1. B3C6P2N (space group P1): PBEsol calculated energy band gap 1.5 eV
2. Ti3Co3GeSi2 (space group P-6): PBE calculated energy band gap 0.0 eV
3. Hg2ZnTe3 (space group Imm2), (010) surface, 6.7 Å film: LDA calculated energy band gap 1.0 eV
4. TiGe2O6 (space group C2), (001) surface, 5.8 Å film: HSEsol calculated energy band gap 4.1 eV
5. NbWS4 (space group Cm), sheet, 1 layer: LDA calculated energy band gap 0.0 eV
6. TlSbPBr (space group R3m): LDA calculated energy band gap 0.0 eV
7. rhombohedral BN, nanosheet, 1 layer: r2SCAN+rVV10 calculated energy band gap 5.2 eV; vs experiment: BN (R3m): optical gap 6.15 eV (film, 1 layer, 4 K, deep-UV reflectance contrast)
8. 3R-MoS2 (space group R3m), nanosheet, 5 layers: non-SCC DFTB+LJ (tight binding) calculated energy band gap 1.8 eV
9. Rb2Sn2O3 (space group R-3m): GW (G₀W₀@PBE) calculated energy band gap 1.7 eV
10. InAlGa2O6 (space group R3): LDA calculated energy band gap 2.5 eV
11. InN, (10-10) thin film, about 12 Å thick: PBE0@PBE calculated energy band gap 1.2 eV
12. pyrite IrO2, (110) surface, 5.2 Å film: r²SCAN calculated energy band gap 0.0 eV; vs experiment: bulk IrO2 (rutile, P42/mnm): band gap 0 eV (metallic, no gap)
13. MoRu (space group P-6m2), (11-20) surface, 12.3 Å film: optB88-vdW calculated energy band gap 0.0 eV; vs experiment: bulk Mo0.5Ru0.5 (alloy): band gap 0 eV (a metal, no gap)
14. SrLaCuO4 (space group I4mm), (100) surface, 9.5 Å film: vdW-DF-cx calculated energy band gap 0.0 eV
15. BeGePAs (space group R3m), (11-20) surface, 5.6 Å film: PBEsol calculated energy band gap 0.0 eV
16. Cu2Sb-type MnAlGe (space group P4/nmm), (001) surface, 11.7 Å film: PBEsol calculated energy band gap 0.0 eV; vs experiment: bulk MnAlGe (P4/nmm): band gap 0 eV (metallic, no gap)